DFT results

According to HSE06@PBE, a sheet of BaPbSn₂F₈ (#12) (layer count 1) has an electron affinity of 1.42 eV.
At the r²SCAN level, the (001) facet of BaTeO₃ (#11) (20.3 Å thick film) shows an electron affinity of 2.25 eV.
According to HSE06, a sheet of 3R-MoSSe (R3m) (1 layer) (remark: doubtful) has an electron affinity of 4.18 eV.
At the AM05 level, the (010) facet of Ga₃AlAs₄ (#8) (8.2 Å thick film) shows an electron affinity of 3.79 eV.
At the r²SCAN level, the (110) surface of ScInN2 (P4/mmm) (4.6 Å film) shows an electron affinity of 3.56 eV.
According to GGA-PBE, the (010) surface of PbHfS3 (Pnma) (7.6 Å film) has an electron affinity of 4.33 eV.
According to vdW-DF-cx, the (001) facet of β-TaNO (#14) (5.1 Å thick film) has an electron affinity of 4.91 eV.
According to HSE06@PBE, a sheet of Li₂ReCl₆ (#148) (number of layers: 2) has an electron affinity of 4.62 eV.
At the PBE0@PBE level, a sheet of Al₃GaTe₂Se₂ (remark: doubtful) shows an electron affinity of 3.03 eV.
At the HSE06@PBE level, the (10-10) surface of Mg6S3Te2Se (P31m) (6.4 Å film) shows an electron affinity of 2.97 eV.
At the r²SCAN level, the (010) facet of Al₅PAs₃Sb (#8) (4.1 Å thick film) shows an electron affinity of 3.62 eV.
At the HSE06 level, the (010) facet of HfTiO₄ (#11) (5.8 Å thick film) shows an electron affinity of 2.82 eV.
According to GGA-PBEsol, the (100) facet of NaLiAsPN₄ (#82) (12.4 Å thick film) has an electron affinity of 3.34 eV.
At the PBE+D3(BJ) level, a sheet of 4H-SnS2 (P63mc) (4 layers) (remark: doubtful) shows an electron affinity of 5.33 eV. Experiment gives SnS2 (P-3m1) an electron affinity of 4.16 eV (single crystal, 300 K, slight surface contamination, possible band bending, XPS and IPES).
At the GGA-PBE level, the (110) surface of pyrite-type ZnSe2 (Pa-3) (4.4 Å film) shows an electron affinity of 4.22 eV.
According to vdW-DF-cx, a sheet of MnNi₂Cl₆ (#12) (layer count 1) has an electron affinity of 5.63 eV.
At the PBEsol+D3 level, the (101̄0) facet of wurtzite GaN (8.3 Å thick film) shows an electron affinity of 4.38 eV. Experimentally, the (10-10) surface of GaN (P63mc) has an electron affinity of 4.06 eV ((10-10) face, scanning tunnelling spectroscopy in vacuum).
At the HSE06@PBE level, a sheet of HfZrS₄ (#12) (number of layers: 2) shows an electron affinity of 4.79 eV.
According to LDA, a sheet of CdI2-type MgI₂ (#164) (layer count 1) has an electron affinity of 2.74 eV.
At the LAK level, the (110) facet of Li₃Cl₂I (#139) (13.7 Å thick film) shows an electron affinity of 1.06 eV.
At the WC level, a (001) film of ScN (about 11 Å thick, with aluminum in place of the outermost scandium) shows an electron affinity of 5.16 eV.
According to GGA-PBE, the (112̄0) facet of Si₂CGe (#160) (3.4 Å thick film) has an electron affinity of 4.21 eV.
At the GGA-PBEsol level, the (100) facet of GeSiO₄ (#31) (7.0 Å thick film) shows an electron affinity of 5.82 eV.
At the RPBE level, a (110) film of AlSb (thickness t ≈ 9 Å) shows an electron affinity of 3.86 eV.